{"formula": "Al2BPAs2", "sg": "P3m1", "case": "ε_biax = -0.5% in the (0001) plane", "xc": "MACE-MPA-0 (machine-learned potential)", "volume [Å³/atom]": 19.4}
{"formula": "Hf2V3Co", "sg": "R-3m", "xc": "PBEsol", "volume [Å³/atom]": 15.1}
{"formula": "Mg3GaN", "sg": "Pm-3m", "xc": "AM05", "volume [Å³/atom]": 15.5}
{"formula": "r-BN", "case": "uniaxially strained by +1.5% along [11-20]", "xc": "rev-vdW-DF2", "volume [Å³/atom]": 8.9, "measured": "unstrained BN (F-43m): volume 5.91 Å³/atom (diffraction)"}